Computed values

In<sub>2</sub>AlP<sub>2</sub>Sb (space group I-4m2), (001) plane strained biaxially by +1.5% by GW (G0W0 from PBE) -> theoretical lowest direct bandgap 0.752 eV
Co<sub>3</sub>NiSi<sub>8</sub> (space group Pm-3m) by MACE-MPA-0 (machine-learned potential) -> formation energy -0.5 eV atom⁻¹
Si<sub>2</sub>GeO<sub>6</sub> (space group C2) by r2SCAN+rVV10 -> theoretical E<sub>gap</sub> 5.5 eV
PdNi5Al6 (space group C2/m), +1.5% biaxial strain in the (010) plane by LDA -> DOS near E<sub>F</sub> (about ±0.4 eV) 0.409 states/eV per atom
ZrHf2SSe5 (space group P3m1), +1% uniaxial strain along [0001] by r2SCAN+rVV10 -> cell parameter a 3.742 Å, lattice constant c 18.62 Å, calculated density 6.436 g/cm3, nearest-neighbor distance averaged over all atoms 2.649 Å, minimum first-shell distance around Se 2.667 Å, maximum first-shell bond length around selenium 2.683 Å
VMoO<sub>5</sub> (space group P4/n), (001) plane strained biaxially by +2.4% by rev-vdW-DF2 -> V/N 14 Å3/atom; vs measured: unstrained VMoO5 (P4/n): volume 13.30 Å³/atom (diffraction)
CuSe (space group P4/nmm) by r2SCAN -> DOS near E<sub>F</sub> (about ±0.2 eV) 0.661 states/eV per atom, Fermi velocity averaged over the Fermi surface 4.855 10⁵ m/s
GaAl<sub>3</sub>As<sub>3</sub>Sb (space group Imm2) by PBEsol (remark: doubtful: the gap is so narrow that the bands may be inverted) -> average electron effective mass 0.09 mₑ
PtPdGe<sub>2</sub> (space group Pmc2<sub>1</sub>) by PET-OMAD-S (machine-learned potential) -> lowest zone-center optical phonon frequency (negative if imaginary) 62.87 cm-1
InGa<sub>5</sub>P<sub>6</sub> (space group Cm), sheared by +2.4% between the [100] and [001] axes by MACE-MPA-0+D3(BJ) (machine-learned potential) -> E(ε) − E(0) 1.327 meV atom⁻¹, shear component of the stress tensor 0.831 GPa
TaNbO<sub>5</sub> (space group Pmm2), (001) plane strained biaxially by -1% by PBE -> maximum first-shell bond length around oxygen 2.148 Å, strain component in the direction normal to (001) 0.726 %
AlGaO<sub>3</sub> (space group R3c) by PBE+D3(BJ) -> theoretical E<sub>gap</sub> 4.0 eV; vs measured: AlGaO3 (alloy, R-3c): band gap 6.45 eV (film, XPS energy-loss onset)
CePt2Si2 (space group P4/nmm) by PBEsol -> DOS near E<sub>F</sub> (about ±0.2 eV) 1.192 states/eV per atom
TaP (space group I4<sub>1</sub>md), -1.6% uniaxial strain parallel to [100] by PBEsol -> E(ε) − E(0) 3.356 meV atom⁻¹, axial stress under uniaxial loading (tensile positive) -4.408 GPa
PtSi (space group Fm-3m) by MS2 (remark: doubtful: it includes the strain energy of another functional's geometry) -> formation energy -0.1 eV atom⁻¹; vs measured: PtSi (Pnma): formation enthalpy -120 kJ/mol (298.15 K)
Nb<sub>2</sub>W<sub>2</sub>CN (space group P4mm) by PET-OMat-S (machine-learned potential) -> elastic modulus C<sub>44</sub> 118.6 GPa, Poisson's ratio (Voigt–Reuss–Hill average) 0.287, polycrystalline longitudinal elastic wave velocity v<sub>l</sub> 6.166 km s⁻¹, speed of sound (shear waves, polycrystal) 3.372 km s⁻¹, Debye temperature derived from elastic moduli 475.9 K
InGaP<sub>2</sub> (space group R3m), in the InGaAs<sub>2</sub> lattice by LDA -> Voigt–Reuss–Hill shear modulus 36.84 GPa, VRH Young's modulus 86.25 GPa, elastic modulus C<sub>11</sub> 94.98 GPa, elastic modulus C<sub>12</sub> 19.06 GPa, elastic modulus C<sub>13</sub> 14.08 GPa, elastic modulus C<sub>33</sub> 108.5 GPa
HfTiZr<sub>2</sub>S<sub>8</sub> (space group C222), (100) plane strained biaxially by +3% by PBE (remark: doubtful: the gap is so narrow that the bands may be inverted) -> average electron effective mass 0.23 mₑ
ScTaMn<sub>4</sub> (space group P-6m2), (0001) plane strained biaxially by +1.6% by r2SCAN+rVV10 -> theoretical E<sub>gap</sub> 0.0 eV
WMoSSe<sub>3</sub> (space group P3m1), +1.6% strain along the [11-20] axis, no transverse cell relaxation by vdW-DF-cx -> theoretical lowest direct bandgap 1.245 eV
ZnGeI<sub>6</sub>, atomically thin sheet by PBE -> valence band maximum below the vacuum level 6.1 eV
ZnV<sub>2</sub>P<sub>4</sub>O<sub>14</sub> (space group P-1) by PBE -> calculated density 3.396 g/cm3, nearest-neighbor distance averaged over all atoms 1.600 Å, cell parameter a 4.872 Å, b lattice parameter 6.940 Å, lattice constant c 7.780 Å, mean distance between the zinc site and the 6 closest atoms 2.302 Å
Ta<sub>3</sub>NbCr<sub>2</sub>N<sub>6</sub> (space group Pm), spin-paired calculation by PBE -> DOS near E<sub>F</sub> (about ±0.4 eV) 0.603 states/eV per atom, ΔE vs. ferromagnetic start 146.1 meV per Cr atom
PdCd<sub>2</sub>Zn (space group Pmm2) by MACE-MPA-0 (machine-learned potential) -> V/N 18 Å3/atom